First-principles data

crystal & space group & case & functional & remark & result & experiment \\
\hline
Mn$_{3}$Co$_{3}$Sn$_{2}$ & P4mm & - & SevenNet-l3i5 (machine-learned potential) & not the ground state & Hill shear modulus 69.18 GPa; isotropic Young's modulus in the Voigt–Reuss–Hill (VRH) scheme 126.4 GPa; single-crystal elastic constant C11 120.1 GPa; single-crystal elastic constant C12 -1.32 GPa; single-crystal elastic constant C13 11.62 GPa; single-crystal elastic constant C33 54.50 GPa & - \\
cuprite Cu$_{2}$O & - & +2% uniaxial strain parallel to [110] & DFT-PBE & - & electron effective mass m* 0.95 mₑ & unstrained Cu2O (Pn-3m): electron mass = 0.96 m_e \\
Pb$_{8}$Cd$_{2}$S$_{5}$Te$_{5}$ & Cm & -1% uniaxial strain parallel to [100] & DFT-r2SCAN & doubtful & hole effective mass (harmonic mean over directions) 0.500 mₑ & - \\
LiAgTaNbO6 & R3 & - & DFT-r2SCAN & - & computed bandgap energy 2.35 eV & - \\
PdSe & Fm$\bar{3}$m & - & DFT-PBEsol & - & volume per atom 17.6 Å^3/atom & PdSe (P42/mbc): volume = 19.50 Å³/atom (153 K, diffraction) \\
Eu$_{6}$Pd$_{7}$Al$_{16}$ & Fm$\bar{3}$m & - & PBE+U & - & unit-cell parameter a 13.05 angstrom & - \\
LiTaF3 & P63/mmc & - & PET-OMat-S (machine-learned potential) & - & volume per atom 18.0 Å^3/atom & - \\
Pb2SnS2Se & Imm2 & -2% uniaxial strain along [100] & DFT-PBEsol & - & unit-cell parameter a 4.087 angstrom; unit-cell edge length b 5.925 angstrom; lattice parameter c 12.69 angstrom; crystallographic density D$_{x}$ 7.307 g cm⁻³; mean nearest-neighbour (NN) spacing 2.901 angstrom; min. Pb–1NN distance 2.904 angstrom & - \\
hcp Tc & - & +2.4% uniaxial strain parallel to [1$\bar{1}$00] & vdW-DF-cx & doubtful & strain energy per atom 8.620 meV atom⁻¹ & - \\
TeBr$_{2}$ & P4$_{2}$/mnm & at 1 GPa & DFT-HSE06 & - & computed lowest direct bandgap 1.475 eV & - \\
SnGe$_{2}$SiO$_{8}$ & Pmmm & - & DFT-PBE & without LO-TO splitting & maximum zone-center phonon frequency (no LO-TO splitting) 854 cm^-1 & - \\
Cd2In2O5 & - & sheet & DFT-PBE & - & E$_{vac}$ − E$_{CBM}$ 6.73 eV & - \\